Computed values

Task: estimate the AM05 result for hexagonal-diamond Ge (space group P63/mmc) (sheared by +1.2% between the [11-20] and [0001] axes) (remark: without LO-TO splitting).
Answer: ω_max(Γ) 300 1/cm
Measurements on unstrained Ge (4-layer polytype, P63/mmc) find a highest zone-centre phonon of 299 cm⁻¹ (powder, Raman).

Task: estimate the DFT-PBEsol result for Cd2SSe (space group R3m) (under biaxial strain of -2% in the (0001) plane) (remark: without LO-TO splitting).
Answer: ω_max(Γ) 271 1/cm

Q: What does MACE-MPA-0+D3(BJ) (machine-learned potential) give for InGaS2 (space group P-6m2) (under biaxial strain of +3% in the (0001) plane) (remark: without LO-TO splitting)?
A: The ω_max(Γ) is 304 1/cm.

Q: What does DFT-PBEsol give for Sr2Ca2Bi2O (space group Imm2) (remark: without LO-TO splitting)?
A: The ω_max(Γ) is 325 1/cm.

Q: What does DFT-PBEsol give for YLuO3 (space group P3m1) (+1.6% strain applied along the [0001] axis) (remark: without LO-TO splitting)?
A: The ω_max(Γ) is 525 1/cm.

Task: estimate the DFT-PBE result for Al2PAs (space group R3m) (under biaxial strain of +1.2% in the (0001) plane) (remark: without LO-TO splitting).
Answer: ω_max(Γ) 407 1/cm

Task: estimate the SevenNet-l3i5 (machine-learned potential) result for HfZr4O10 (space group I4/m) ((100) plane strained biaxially by +1.5%, remaining dimensions unchanged) (remark: without LO-TO splitting).
Answer: ω_max(Γ) 605 1/cm

Q: What does DFT-PBE give for SnC (space group Fm-3m) (remark: without LO-TO splitting)?
A: The ω_max(Γ) is 233 1/cm.

Q: What does PBE+rVV10L give for TiSi (space group Cmmm) (remark: without LO-TO splitting)?
A: The ω_max(Γ) is 360 1/cm.

Q: What does vdW-DF give for tetragonal ZrO2 (under biaxial strain of +3.6% in the (001) plane) (remark: without LO-TO splitting)?
A: The ω_max(Γ) is 581 1/cm.
As measured, unstrained ZrO2 (tetragonal, P42/nmc) has a highest zone-centre phonon of 648 cm⁻¹ (powder, Raman spectroscopy).

Task: estimate the MACE-MPA-0 (machine-learned potential) result for HfNbSi (space group Pnma) (remark: without LO-TO splitting).
Answer: ω_max(Γ) 357 1/cm

Q: What does AM05 give for NaSn3 (space group Pm-3m) (remark: without LO-TO splitting)?
A: The ω_max(Γ) is 172 1/cm.

Task: estimate the Stillinger-Weber (force field) result for CdZnSSe (space group R3m) (remark: without LO-TO splitting).
Answer: ω_max(Γ) 425 1/cm

Task: estimate the DFT-PBEsol result for GaAl3P2As2 (space group Pm) (+0.8% strain applied along the [001] axis) (remark: without LO-TO splitting).
Answer: ω_max(Γ) 415 1/cm

Task: estimate the DFT-PBE result for GaAlN2 (space group P3m1) (remark: without LO-TO splitting).
Answer: ω_max(Γ) 685 1/cm

Task: estimate the Stillinger-Weber (force field) result for Zn5S2Se2Te (space group R3m) (remark: without LO-TO splitting).
Answer: ω_max(Γ) 430 1/cm

Q: What does GFN1-xTB (tight binding) give for an isolated sheet of C (+4% in-plane uniaxial strain perpendicular to the shortest lattice vector) (remark: without LO-TO splitting)?
A: The ω_max(Γ) is 1453 1/cm.

Task: estimate the DFT-PBEsol result for AlInO3 (space group R-3) (remark: without LO-TO splitting).
Answer: ω_max(Γ) 668 1/cm

Q: What does Tersoff (force field) give for GeSi3 (space group C2) (under biaxial strain of -4.5% in the (001) plane) (remark: without LO-TO splitting)?
A: The ω_max(Γ) is 605 1/cm.
Experiment gives Si0.75Ge0.25 (diamond-type random alloy, Fd-3m) a highest zone-centre phonon of 502 cm⁻¹ (film, 300 K, Raman scattering).

Task: estimate the PET-MAD-S 1.6+D3(BJ) (machine-learned potential) result for Cd2Hg2SeTe3 (space group Cm) (remark: without LO-TO splitting).
Answer: ω_max(Γ) 164 1/cm

Q: What does DFT-PBEsol give for Li2CdPd (space group Fm-3m) (remark: without LO-TO splitting)?
A: The ω_max(Γ) is 409 1/cm.

Task: estimate the DFT-PBE result for hcp Cu (space group P63/mmc) (remark: without LO-TO splitting).
Answer: ω_max(Γ) 234 1/cm

Q: What does PET-OMat-S+D3(BJ) (machine-learned potential) give for ZrGeTe (space group P4/nmm) (+1.2% strain applied along the [001] axis) (remark: without LO-TO splitting)?
A: The ω_max(Γ) is 237 1/cm.

Q: What does DFT-PBE give for rutile SnO2 (under biaxial strain of +2% in the (001) plane) (remark: without LO-TO splitting)?
A: The ω_max(Γ) is 652 1/cm.
As measured, unstrained SnO2 (P42/mnm) has a highest zone-centre phonon of 781 cm⁻¹ (Raman).